At the DFT (PBEsol) level, HfZrSiGe in Pm shows a density of states N(E) averaged over approximately E_F ± 0.2 eV of 0.297 states/eV per atom.

According to r2SCAN meta-GGA, SnGeSiTe6 in Cc has a ΔE_f of -0.03 eV per atom.

According to r2SCAN meta-GGA, Pb3S2Se in P-3m1 has a bulk modulus B_0 of 56 GPa.

According to r2SCAN meta-GGA, Pb2Si4C5Ge in P3m1 has a density of states N(E) averaged over approximately E_F ± 0.4 eV of 0.130 states/eV per atom.

According to DFT-LDA, LiGa3 in Pm-3m has a lowest Γ-point phonon frequency excluding acoustic modes (imaginary reported as negative) of 98.00 cm⁻¹.

According to SevenNet-l3i5+D3(BJ) (machine-learned potential), wurtzite InN (+1% (11-20) biaxial strain) (remark: without LO-TO splitting) has a maximum zone-center phonon frequency (no LO-TO splitting) of 559 cm⁻¹. Measurements on InN (F-43m) find a highest zone-centre phonon of 457 cm⁻¹ (film, Raman scattering).

At the EAM (force field) level, hcp Ru in P63/mmc (+1% biaxial strain in the (0001) plane, other dimensions held) shows an E(ε) − E(0) of 3.062 meV per atom and an average in-plane normal stress (+ tensile, − compressive) of 2.532 GPa.

At the DFT (PBE) level, Pb3Sn2S2Se3 in R-3m (+2% (10-10) biaxial strain) shows a strain component in the direction normal to (10-10) of -1.711 %.

At the PBE+U level, Mn4FeVO8 in C2/m shows a unit-cell edge length a of 19.81 angstrom, a cell parameter along the b axis of 6.252 angstrom, a c of 5.486 angstrom and an interaxial angle β in the conventional cell of 99.80 deg.

At the DFT (PBEsol) level, SnZnO2 in P4mm shows a hole effective mass (harmonic mean over directions) of 1.489 m_e.

At the HSE06@PBE level, LaYO3 in P3m1 (+4.5% biaxial strain in the (10-10) plane, other dimensions held) shows a theoretical E_gap of 5.74 eV.

According to r2SCAN meta-GGA, VSiC2 in P63mc (remark: doubtful: it includes the strain energy of another functional's geometry) has a ΔE_f of -0.04 eV per atom.

According to DFT (PBE), ordered In0.5Sc0.5N in P4/mmm has a cell volume per atom of 12.3 Å^3/atom.

At the DFT-LDA level, WSTe in R3m shows a theoretical minimum direct band gap of 1.372 eV.

According to DFT-LDA, HfF2I2 in Cmmm (+0.8% [100] uniaxial strain) has a theoretical minimum direct band gap of 1.264 eV.

At the DFT (PBE) level, TiFeO3 in R3c (+2.4% uniaxial strain along [0001]) shows a total magnetic moment per atom of 0.00 μB per atom.

According to PET-MAD-S 1.6 (machine-learned potential), Cs2SnICl5 in I4mm (+1.5% biaxial strain in the (100) plane) has a cell volume per atom of 35.2 Å^3/atom.

At the r2SCAN meta-GGA level, Cd2Sb2O7 in C2/m shows a hole effective mass (harmonic mean over directions) of 2.132 m_e.

According to CHGNet 0.3.0 (machine-learned potential), L10 NiFe has a cell volume per atom of 11.2 Å^3/atom. Experimentally, it has a volume of 11.49 Å³/atom (diffraction).

At the DFT (PBE) level, YLuAl2O6 in R3 (remark: doubtful) shows an average distance from the Y site to its 6 nearest neighbors of 2.376 angstrom.

At the DFT (PBE) level, CuAlSiSe4 in Aem2 shows a volumetric mass density of 4.369 g/cm^3, a ⟨d_NN⟩ of 2.335 angstrom, a unit-cell edge length a of 7.781 angstrom, a cell parameter along the b axis of 7.839 angstrom and a c of 10.83 angstrom. Measurements on CuAlSiSe4 (tetragonal) find a density of 4.23 g/cm³.

At the r2SCAN meta-GGA level, Pb5GeSi2 in Cm (using the Sn5GeSi2 cell parameters) shows a ⟨d_NN⟩ of 2.632 angstrom and an average distance from the Pb site to its 4 nearest neighbors of 2.713 angstrom.

At the DFT (PBEsol) level, Zr2Ti2CrN5 in Immm shows a total magnetic moment per atom of 0.26 μB per atom.

According to HSE06@PBE, Ga2AlN3 in P3m1 (-1.5% (0001) biaxial strain) has a theoretical E_gap of 3.76 eV. In the lab, Ga2AlN3 (alloy, P63mc) shows a band gap of 4.09 eV (film, photoluminescence peak).

According to rev-vdW-DF2, CrPS4 in C2/m (-1.5% (001) biaxial strain) has a unit-cell edge length a of 10.73 angstrom, a cell parameter along the b axis of 7.113 angstrom, a c of 6.153 angstrom, a volumetric mass density of 2.990 g/cm^3, a ⟨d_NN⟩ of 2.110 angstrom and a shortest center-to-vertex distance in the Cr coordination polyhedron of 2.374 angstrom. In experiments on CrPS4 (C2/m), a = 10.857, b = 7.248, c = 6.142 Å (powder X-ray diffraction, on the paper's own axes). In experiments on unstrained CrPS4 (C2), the density is 2.88 g/cm³ (directly measured density).

At the DFT-LDA level, AlB6N7 in Fmm2 (under an applied pressure of 1 GPa) shows a hole effective mass (harmonic mean over directions) of 1.125 m_e.

At the rSCAN level, ordered Cd0.8Mg0.2Se in I-4m2 shows a ΔE_f of -0.89 eV per atom.

According to revPBE, ordered Cd0.5Zn0.5O in P3m1 (-1.5% (0001) biaxial strain) has a cell volume per atom of 14.8 Å^3/atom.

At the MACE-MPA-0+D3(BJ) (machine-learned potential) level, Ba2YNbO6 in P4/mmm shows a lowest Γ-point phonon frequency excluding acoustic modes (imaginary reported as negative) of -235.6 cm⁻¹.

According to WC, LaH2F in P6/mmm has a ΔE_f of -1.64 eV per atom.

According to DFT (PBE), Ca2FeMoBi4 in P-4m2 (at 4.5 GPa) has a density of states N(E) averaged over approximately E_F ± 0.2 eV of 0.587 states/eV per atom, an electron spin polarization in an energy window around E_F of -15.35 % and a largest local magnetic moment (spin contribution) of 2.395 Bohr magnetons.

According to DFT (PBEsol), GeC3O8 in C2 has a transverse acoustic velocity v_T in polycrystalline form of 4.573 km s⁻¹ and a θ_D from the mean sound velocity of 723.6 K.